Task: estimate the PBEsol result for GaAl2P2As (No. 44).
Answer: volume per atom 21.1 A^3/atom

Task: estimate the PET-OMat-S (machine-learned potential) result for YNi2Ge2 (Fmmm).
Answer: volume per atom 16.2 A^3/atom

Task: estimate the r2SCAN result for TiNbAu (No. 129) (at 16 GPa).
Answer: volume per atom 15.8 A^3/atom

Experiment gives ZnSnAs2 (I-42d) a volume of 25.04 Å³/atom (diffraction).
Q: What does MACE-MPA-0 (machine-learned potential) give for chalcopyrite ZnSnAs2 (I-42d)?
A: The volume per atom is 26.2 A^3/atom.

Q: What does MACE-MPA-0 (machine-learned potential) give for SrMgNiGa (No. 160)?
A: The volume per atom is 24.1 A^3/atom.

As measured, AlN (P63mc) has a volume of 10.43 Å³/atom (diffraction).
Q: What does r2SCAN give for aluminum nitride (AlN) (No. 136)?
A: The volume per atom is 10.8 A^3/atom.

As measured, MgMoO4 (C2/m) has a volume of 13.23 Å³/atom (293 K, diffraction).
Q: What does r2SCAN+D3(BJ)-ATM give for magnesium molybdate (MgMoO4) (No. 15)?
A: The volume per atom is 11.2 A^3/atom.

Task: estimate the AM05 result for lithium aluminum telluride (LiAlTe2) (No. 164).
Answer: volume per atom 23.7 A^3/atom